Computed values

Compound, Symmetry, Case, Method, Remark, Result, expt.
GaAl3N4, C2/m, -1.5% biaxial strain in the (001) plane, M08-SO, -, calculated minimum direct band gap 8.647 eV, "Al0.75Ga0.25N (alloy, wurtzite, P63mc): band gap 5.25 eV (film, 300 K, deep-UV photoluminescence)"
Si3GeSn2, I-4m2, +3% biaxial strain in the (001) plane, HSE, -, calculated minimum direct band gap 0.410 eV, -
Mg2Zn3SSe4, R3m, +0.8% isotropic strain within the (10-10) plane, PBE0, -, calculated minimum direct band gap 3.212 eV; E_strained − E_unstrained 0.952 meV per atom; average of the two in-plane principal stresses (tension taken as positive) 0.802 GPa, -
rock-salt yttrium nitride, Fm-3m, +3% axial strain in the [001] direction, GGA-PBEsol, doubtful: the gap is so narrow that the bands may be crossed or inverted, calculated minimum direct band gap 0.427 eV, "unstrained YN (Fm-3m): smallest direct gap 1.45 eV (powder, optical absorption edge)"